DFT results

GGA-PBEsol run on silver aluminate (AgAlO2) (Pna21), (100)-oriented surface, t_film = 5.3 Å finished: computed VBM–CBM gap = 1.49 eV [experimental value: bulk AgAlO2 (Pna21): band gap 2.83 eV]
LDA run on PtHfGe (Pnma), (001)-oriented surface, t_film = 7.6 Å finished: computed VBM–CBM gap = 0.00 eV
r²SCAN run on strontium titanate (SrTiO3) (P21/m), (100)-oriented surface, t_film = 16.1 Å finished: computed VBM–CBM gap = 3.88 eV [experimental value: bulk SrTiO3 (perovskite): band gap 3.2 eV (approximate value)]
DD-RSH-CAM run on Cs3Ag3AsP (R3m) finished: computed VBM–CBM gap = 2.40 eV